PBE predicts that ordered GaTe0.5S0.5 [R-3m] has a bulk modulus of 54 GPa.

PET-MAD-S 1.6 (machine-learned potential) gives CuTi [Cmcm] (remark: doubtful: it relaxed to a cell whose proportions differ from the given one's by over 8%) a bulk modulus of 122 GPa.

r2SCAN+rVV10 predicts that InGaAsSb [Pmm2] (remark: doubtful: it includes the strain energy of another functional's geometry) has a formation energy of -0.24 eV per atom.

PBE predicts that NiRu [R-3m] has a calculated band gap of 0.00 eV.

PBEsol gives LaLuIn2O6 [I-42m] a calculated band gap of 2.19 eV.

PET-OMat-S (machine-learned potential) gives ordered CdS0.5Se0.5 [C2/m] (-0.75% equibiaxial strain in (100)) a volume of 22.1 Å³ per atom.

PBE gives ordered Hf0.2Zr0.8N [Immm] (under 4 GPa) a lattice constant a of 3.225 Å, a lattice constant b of 4.564 Å, a lattice constant c of 16.17 Å, a density of 8.560 g/cm³, a mean distance to the nearest neighbour of 2.272 Å and a mean distance from the Zr site to its 6 nearest neighbours of 2.289 Å.

In the lab, Ru (P63/mmc) shows a volume of 13.55 Å³/atom (diffraction). GFN1-xTB (tight binding) gives Ru [Fm-3m] a volume of 14.0 Å³ per atom.